DFT results

Compound; Symmetry; Case; Theory; V/N [Å³ per atom]; measured
Hf4CoIr3Sb4; P-43m; +3% uniaxial strain along [111]; MACE-MPA-0 (machine-learned potential); 21; -
InAlNSb; P3m1; -; PBE+D4; 22; -
ZrS2; P21/c, no. 14; ε_[001] = +1.5%, uniaxial; GFN1-xTB (tight binding); 21; -
SnF2; P41212, no. 92; -1% biaxial strain parallel to (110); DFT (PBE); 20; unstrained SnF2 (P212121): volume = 18.11 Å³/atom (diffraction)
K2La2SiC3O12; Pm, no. 6; -; DFT (PBEsol); 14; -
1T-HfSe2; P-3m1; -; PBE+D3(BJ); 24; -
SnGeSSe; R3m, no. 160; -; r2SCAN meta-GGA; 25; -
AgAl; Cmmm, no. 65; -; DFT (PBE); 17; AgAl (R-3m): volume = 17.18 Å³/atom (diffraction)
BiRuAl2O6; R3, no. 146; -; DFT (PBE); 11; -
CuAl7; C2/m, no. 12; -; DFT (PBEsol); 15; -
Pd6Ge2Si; P-6, no. 174; -; PET-OMat-S (machine-learned potential); 15; -
WMoN2; P3m1, no. 156; -3% biaxial strain parallel to (10-10); DFT-LDA; 11; -